tantalum niobium bismuth oxide (TaNbBi2O10) [Amm2] by DFT-r2SCAN → average volume per atom 18.1 Å³/atom
dolomite CaMgC2O6 [R-3], +1.5% uniaxial strain along [0001] by DFT-HSE06 → calculated band-gap energy 7.16 eV
Ta-Ag-In compound TaAg2In [P2/m] by DFT-r2SCAN → E_form 0.26 eV/atom
CsSiH2 [C2] by r2SCAN+D4 → effective mass of electrons 0.51 m0
Ti-Ni-Ga compound TiNiGa [P-62m] by DFT-PBEsol → E_form -0.60 eV/atom
Al2BAs3 [I-4m2] by PET-OMAD-S (machine-learned potential) → bulk modulus K 82 GPa
vanadium oxide (VO) [P4/nmm] by DFT-PBEsol → average volume per atom 8.7 Å³/atom; vs experiment: VO (Fm-3m): volume 8.74 Å³/atom (diffraction)
Sb2B3P4As [R3m] by vdW-DF-C09 → density of states N(E) averaged over approximately EF ± 0.2 eV 0.278 states/eV per atom
In2AlP2As [P-3m1], on the lattice of In2AlP2Sb by MS0 → density of states N(E) averaged over approximately EF ± 0.2 eV 0.435 states/eV per atom
zinc-blende CdS [F-43m], -1.5% uniaxial strain along [111] by DFT-HSE06 → calculated minimum direct band gap 2.089 eV; vs experiment: unstrained CdS (sphalerite, F-43m): band gap 2.42 eV (298 K)
ordered Mg0.75Hg0.25Te [R3m] by AM05 (remark: doubtful: it includes the strain energy of another functional's geometry) → E_form -0.65 eV/atom
magnesium lutetium nitride (MgLu2N) [P6_3/mmc], on the lattice of MgSc2N by HSEsol (remark: doubtful: the k-mesh, or the interpolation on it, may be too coarse) → density of states N(E) averaged over approximately EF ± 0.2 eV 0.727 states/eV per atom
V-Pt-Ga compound VPtGa [F-43m] by PBEsol+DMFT → max. long-lived d moment (PM state) 0.028 Bohr magnetons, maximum instantaneous local moment of a d shell 1.937 Bohr magnetons
copper indium aluminum selenide (Cu2InAlSe4) [I-4], -0.75% biaxial strain in the (001) plane by DFT (LDA) → ΔE vs. the undeformed cell 0.651 meV/atom, mean in-plane stress σ∥ (positive = tensile) -0.583 GPa
Ta4ZrNbW2Co4 [Amm2], +1.5% biaxial strain in the (001) plane by PET-OMAD-S (machine-learned potential) (remark: without LO-TO splitting) → highest optical phonon frequency at Γ 288 cm^-1
Hf2Te2Se5S3 [P1] by SCAN (remark: doubtful: it includes the strain energy of another functional's geometry) → enthalpy of mixing ΔH_mix from the C2/m end members HfTeSe4 and HfTeS4 -4.541 meV/atom
Ga2STe2 [I4_1md] by DFT (LDA) → calculated minimum direct band gap 0.919 eV
NbRuMo4 [Cmm2] by PET-OMAD-S (machine-learned potential) (remark: without LO-TO splitting) → highest optical phonon frequency at Γ 249 cm^-1
Ti3Pt [Pm-3n] by DFT-PBEsol → density of states N(E) averaged over approximately EF ± 0.4 eV 1.211 states/eV per atom
L12 Ni3Co by DFT-r2SCAN → average volume per atom 10.6 Å³/atom
Pb5C4Ge [I-4] by r2SCAN+rVV10 → E_form 1.21 eV/atom
cesium mercury telluride (Cs2HgTe) [Fm-3m] by DSH → calculated band-gap energy 2.78 eV
Cu2ZnSiS2Te2 [Fmm2] by PET-MAD-S 1.6+D3(BJ) (machine-learned potential) → isotropic shear modulus μ (Hill approximation) 30.03 GPa, modulus of elasticity (Hill average) 78.74 GPa, ν (Hill average) 0.311, longitudinal sound velocity vl (polycrystalline) 4.596 km s⁻¹, transverse sound velocity vt of the polycrystalline aggregate 2.407 km s⁻¹, ΘD (elastic) 287.7 K
Ca3MgPSbI2 [Pm] by r2SCAN+rVV10 → average volume per atom 31.0 Å³/atom